Calculated properties

Formula & Space group & Case & experimental value & Theory & Remark & Result \\
\hline
Ba2Ag3Ga & Pmm2 & - & - & HSE12 & - & wavenumber of the lowest-lying optical phonon at the Brillouin zone centre (negative if imaginary) 57.29 1/cm \\
rubidium magnesium phosphide RbMgP & P4/nmm, tetragonal & - & - & PET-OMat-S (machine-learned potential) & - & V/N 27.4 Å3/atom \\
tungsten titanium vanadium carbide WTi2VC4 & R3m, rhombohedral & - & - & PBEsol & - & wavenumber of the lowest-lying optical phonon at the Brillouin zone centre (negative if imaginary) 106.2 1/cm \\
intermetallic Zr2AgAl & I4/mmm, tetragonal & at the lattice parameters of Zr2ZnAl & - & HSE06 & - & calculated bandgap energy 0.00 eV \\
lanthanum iron aluminum carbide La2Fe2Al2C & C2/m, monoclinic & (001)-plane biaxial strain: +1.6% & - & HSE12s & - & V/N 19.6 Å3/atom \\
hafnium titanium tin selenide Hf2TiSnSe8 & C2/m, monoclinic & - & - & r²SCAN+D3(BJ) & - & ΔH_f -1.18 eV atom⁻¹ \\
intermetallic HfRhPt & Imm2, orthorhombic & at the lattice parameters of TaRhPt & - & r2SCAN & - & electrical resistivity at 300 K 20.7 μΩ·cm \\
BaPtSe6 & P-1 & - & - & vdW-DF-cx & doubtful: it includes the strain energy of another functional's geometry & ΔH_f -0.47 eV atom⁻¹ \\
barium vanadium oxide Ba5V4O15 & P-3m1, trigonal & - & - & PBEsol & - & elastic modulus C13 55.53 GPa; elastic modulus C33 190.4 GPa; elastic modulus C44 34.14 GPa; ν_H 0.342; longitudinal wave speed c_L in a polycrystal 5.203 km/s; v_t (polycrystal) 2.551 km/s \\
Zr3SeS5 & R3, rhombohedral & - & - & optPBE-vdW & - & calculated E_g^dir 1.310 eV \\
titanium tin sulfide TiSnS4 & P3m1, trigonal & - & - & r²SCAN+D3(BJ) & - & average electron effective mass 0.90 m0 \\
intermetallic V2Ga3 & C2/m, monoclinic & at the lattice parameters of V2Al3 & - & LDA & - & mean density of states in a window of roughly ±0.2 eV centred on E_F 0.449 states/eV per atom \\
cubic BAs & F-43m & +1.6% uniaxial strain along [110], other dimensions held & - & PBEsol & - & strain energy 3.363 meV per atom; uniaxial stress (+ tensile, − compressive) 4.945 GPa \\
β-TeO3 & - & (0001)-plane biaxial strain: -3% & - & LDA & - & strain energy 10.07 meV per atom; direction-averaged in-plane stress σ_ip (positive for tension) -5.107 GPa \\
TiNbAl & P63/mmc & - & - & PBEsol & - & elastic modulus C33 315.8 GPa; elastic modulus C44 66.97 GPa; direction-averaged ω_p 3.285 eV; ω_p (basal plane) 2.980 eV; unscreened plasma frequency along c 3.822 eV; mean ρ_0 × λ over crystal directions 19.00 10⁻¹⁶ Ω m² \\
rubidium cadmium phosphide RbCdP & P-6m2, hexagonal & - & - & PBEsol & - & V/N 29.4 Å3/atom \\
ScZr3Sn2 & P-4m2 & - & - & MS0 & - & V/N 22.8 Å3/atom \\
ordered Mg0.2Hg0.8S0.2Te0.8 & Imm2, orthorhombic & [001] axis strained uniaxially by -2% & - & MACE-MPA-0 (machine-learned potential) & - & strain energy 1.021 meV per atom; uniaxial stress (+ tensile, − compressive) -0.461 GPa \\
Mg3BN3 & P4/mmm & -3% biaxial strain in the (001) plane, other dimensions held & - & HSE06 & - & calculated E_g^dir 1.715 eV \\
titanium sulfide Ti2S & P63/mmc, hexagonal & - & - & r2SCAN & without LO-TO splitting & highest phonon wavenumber at q = 0 (without LO–TO splitting) 359 1/cm \\
half-Heusler LiZnAs & F-43m & - & band gap 1.51 eV & LDA & - & calculated bandgap energy 0.76 eV \\
Pb2SSe & C2/m & -2% biaxial strain in the (001) plane & - & PET-OMAD-S (machine-learned potential) & - & V/N 26.5 Å3/atom \\
intermetallic MoNiRu & P-6m2, hexagonal & - & - & HSE06 & - & compression modulus 284 GPa \\
rock-salt YP & Fm-3m, cubic & - & volume 22.57 Å³/atom (diffraction) & LDA & - & V/N 21.4 Å3/atom \\